1. zinc-blende InP [F-43m, #216], (111) biaxial strain, ε = +1%: PET-OMat-S (machine-learned potential) atomic volume 26.8 Å³/atom [experiment: unstrained InP (F-43m): volume = 25.41 Å³/atom (diffraction)]
2. ZrTaSi2 [P4/mmm, #123]: MACE-MPA-0 (machine-learned potential) atomic volume 17.9 Å³/atom
3. CdCl2 [R-3m, #166]: PBE+D3(BJ) atomic volume 25.2 Å³/atom [experiment: volume = 24.94 Å³/atom (diffraction)]
4. TaP [P-6m2, #187]: PET-OMAD-S (machine-learned potential) atomic volume 15.5 Å³/atom
5. body-centered cubic Rb: rSCAN atomic volume 95.2 Å³/atom [experiment: volume = 87.10 Å³/atom (5 K, diffraction)]
6. δ′-NbN [P63/mmc, #194], (0001) biaxial strain, ε = +1.2%: DFT (PBEsol) atomic volume 10.6 Å³/atom [experiment: unstrained NbN (P63/mmc): volume = 10.55 Å³/atom (diffraction)]
7. La4PTe3 [Pm-3m]: PET-OMAD-S (machine-learned potential) atomic volume 31.2 Å³/atom
8. AlBNAs [R3m, #160], under 6 GPa: PET-OMat-S (machine-learned potential) atomic volume 12.2 Å³/atom
9. TaNb2C3 [P-3m1, #164]: DFT (r2SCAN) atomic volume 11.2 Å³/atom
10. ordered In0.5Ga0.5O [R-3m, #166]: DFT (PBEsol) atomic volume 12.7 Å³/atom
11. K2PdBr4 [P4/mmm, #123], uniaxially strained by +3% along [001]: SCAN atomic volume 34.0 Å³/atom [experiment: unstrained K2PdBr4 (P4/mmm): volume = 33.79 Å³/atom (diffraction)]
12. half-Heusler ScNiSb [F-43m, #216]: DFT (LDA) atomic volume 17.7 Å³/atom
13. LaAl3 [P63/mmc, #194]: DFT (PBEsol) atomic volume 24.0 Å³/atom
14. InAl2P2As [I-4m2, #119]: PET-OMAD-S (machine-learned potential) atomic volume 22.8 Å³/atom
15. CsAu [Pm-3m, #221]: SevenNet-0 (machine-learned potential) atomic volume 41.8 Å³/atom [experiment: volume = 38.60 Å³/atom (293 K, diffraction)]
16. bcc Nb: DFT (r2SCAN) atomic volume 18.0 Å³/atom [experiment: volume = 18.56 Å³/atom (diffraction)]
17. 3R-CaSi2: DFT (PBE) atomic volume 22.6 Å³/atom [experiment: CaSi2 (P-3m1): volume = 22.25 Å³/atom (diffraction)]
18. tetragonal SrC2 [I4/mmm, #139], uniaxially strained by -2% along [110]: DFT (PBE) atomic volume 19.0 Å³/atom [experiment: unstrained SrC2 (I4/mmm): volume = 19.09 Å³/atom (diffraction)]
19. YAl2 [Fd-3m]: PET-OMAD-S (machine-learned potential) atomic volume 19.8 Å³/atom
20. ordered Sc0.5Al0.5N [P4/mmm, #123]: DFT (PBE) atomic volume 10.2 Å³/atom
21. body-centered cubic K, under 3 GPa: DFT (PBEsol) atomic volume 48.1 Å³/atom [experiment: K (Im-3m) at ambient pressure: volume = 71.77 Å³/atom (66 K, diffraction)]
22. AgAl3 [I4/mmm, #139]: EAM (force field) atomic volume 16.7 Å³/atom
23. ordered Mg0.5Zn0.5O [P4/mmm, #123]: MS2 atomic volume 9.5 Å³/atom
24. NbRuPtAl [P4mm, #99]: PET-MAD-S 1.6 (machine-learned potential) atomic volume 15.0 Å³/atom